Crystal & Space group & System & experimental value & Theory & Remark & Result \\
\hline
CsCl-type SbIn & Pm-3m & - & SbIn (F-43m): bulk modulus 48.31 GPa & PBEsol & - & bulk modulus 55 GPa \\
CaAl2Si2-type BaMg$_2$As$_2$ & - & - & - & PW91 & - & calculated band gap 1.09 eV \\
nickel disilicide (NiSi$_2$) & Fm-3m, #225 & at a pressure of 10 GPa & - & PBEsol & - & electron-phonon coupling constant λ 0.269; electrons' mean free path at 300 K 14.20 nm \\
Sb2GaP2As & I-4m2 & - & - & PBE+D3(BJ) & - & density of states within about 0.2 eV of the Fermi level 0.243 states/eV per atom \\
LaZn$_5$ & P6/mmm, #191 & - & - & PBEsol & - & bulk modulus 84 GPa \\
HfMoN & P3m1, #156 & - & - & r2SCAN & - & volume 13.7 Å³/atom \\
rock-salt lead(II) selenide & - & - & volume 28.71 Å³/atom (diffraction) & PET-OMAD-S (machine-learned potential) & - & volume 28.4 Å³/atom \\
Pt2Al3 & P-3m1 & +3% biaxial strain in the (0001) plane, other dimensions held & - & MEAM (force field) & - & energy relative to the unstrained cell 32.73 meV/atom; mean in-plane stress, positive in tension 9.913 GPa \\
CsBr & Fm-3m & on the lattice of CsI & - & LDA & - & electron effective mass 0.39 m_e \\
Al4SbAs3 & I-42m & - & - & PBEsol & - & bulk modulus 67 GPa \\
TiNbCN & P4/mmm, #123 & - & - & PBE & - & density of states within about 0.2 eV of the Fermi level 0.377 states/eV per atom; mean Fermi velocity 7.310 10⁵ m/s \\
delafossite ScCuO2 & R-3m & +3% biaxial strain in the (10-10) plane, other dimensions held & - & rigid-ion Morse (force field) & - & energy relative to the unstrained cell 28.43 meV/atom; mean in-plane stress, positive in tension 10.80 GPa \\
ScAuO$_2$ & P6$_3$/mmc, #194 & - & - & HSE06 & - & calculated smallest direct gap 2.989 eV \\
orthorhombic platinum silicide & - & - & volume 14.95 Å³/atom (diffraction) & r2SCAN & - & volume 15.1 Å³/atom \\
B$_4$P$_3$N & Cm, #8 & - & - & PBE & - & electron effective mass 0.57 m_e \\
δ-titanium dihydride & - & - & - & PBEsol & - & density of states within about 0.2 eV of the Fermi level 0.562 states/eV per atom; mean Fermi velocity 1.947 10⁵ m/s; Drude plasma energy (mean over directions) 2.961 eV; resistivity times mean free path, ρλ (mean over directions) 10.62 10⁻¹⁶ Ω m² \\
YGaN$_2$ & P3m1, #156 & - & - & PET-OMAD-S (machine-learned potential) & - & bulk modulus 131 GPa \\
Ca$_3$BN$_3$ & P4/mmm, #123 & ε$_{biax}$ = -1.2% in the (001) plane & - & PBEsol & - & strain normal to the (001) plane 0.813 % \\
fluorite-type PtSn$_2$ & - & +3% strain along [111], no Poisson relaxation & - & PBEsol & - & mean distance to the nearest neighbour 2.811 Å; shortest distance from Pt to its first shell of neighbours 2.811 Å; longest distance from Pt to its first shell of neighbours 2.864 Å \\
AgSn2 & Fm-3m & - & - & WC & doubtful & density of states within about 0.2 eV of the Fermi level 0.536 states/eV per atom; mean Fermi velocity 10.20 10⁵ m/s \\
zinc-blende Si$_{0.5}$Ge$_{0.5}$ & F-43m, #216 & - & - & LDA & - & hole mass (harmonic mean over directions) 0.164 m_e \\
Zn4S3O & P-43m & - & - & PBEsol & - & volume 17.2 Å³/atom \\
B19 TiPt & Pmma, #51 & keeping the MoPt lattice & - & TPSS & - & density of states within about 0.2 eV of the Fermi level 0.997 states/eV per atom; mean Fermi velocity 3.345 10⁵ m/s \\
Ca$_3$MgO$_4$ & Pm-3m, #221 & - & - & PBEsol & doubtful: the cell and its end members may not have kept one structure & energy of mixing from CaO and MgO in the Fm-3m structure 101.9 meV/atom \\
PtAgCu$_2$ & I-4m2, #119 & - & - & AM05 & - & density of states within about 0.2 eV of the Fermi level 0.353 states/eV per atom; mean Fermi velocity 7.443 10⁵ m/s \\
rock-salt mercuric sulfide & Fm-3m, #225 & - & - & revPBE & - & density of states within about 0.2 eV of the Fermi level 0.434 states/eV per atom; mean Fermi velocity 5.549 10⁵ m/s \\
ordered MgTe$_{0.5}$Se$_{0.5}$ & Cm, #8 & - & - & PBEsol & - & longitudinal speed of sound in a polycrystal 4.006 km/s; transverse speed of sound in a polycrystal 1.861 km/s; elastic Debye temperature 201.8 K \\
TiWIrCu & P4mm, #99 & - & - & r2SCAN & - & density 13.97 g/cm³; mean distance to the nearest neighbour 2.613 Å; lattice constant a 3.146 Å; lattice constant c 5.853 Å; mean distance from the Ir site to its 14 nearest neighbours 2.834 Å \\
rock-salt scandium monosulfide & Fm-3m, #225 & ε$_{biax}$ = +3% in the (111) plane & unstrained ScS (Fm-3m): a = 5.172 Å (300 K, powder X-ray diffraction), density 3.59 g/cm³ (pycnometry) & PBEsol & - & lattice constant a 5.199 Å; density 3.649 g/cm³; mean distance to the nearest neighbour 2.600 Å; shortest distance from S to its first shell of neighbours 2.600 Å; longest distance from S to its first shell of neighbours 2.600 Å; strain normal to the (111) plane -3.045 % \\
marcasite-type iron diphosphide & - & - & - & PBEsol & - & volume 12.3 Å³/atom \\
NbWMo$_2$ & Fm-3m, #225 & - & - & PET-MAD-S 1.6 (machine-learned potential) & - & longitudinal speed of sound in a polycrystal 5.090 km/s; transverse speed of sound in a polycrystal 2.833 km/s; elastic Debye temperature 370.6 K \\
B1 calcium sulphide & - & -1% uniaxial strain parallel to [001] & - & PBEsol & - & hole mass (harmonic mean over directions) 0.470 m_e; shear modulus (Hill average) 42.76 GPa; Young's modulus (Hill average) 104.8 GPa; energy relative to the unstrained cell 0.975 meV/atom; uniaxial stress, positive in tension -1.410 GPa \\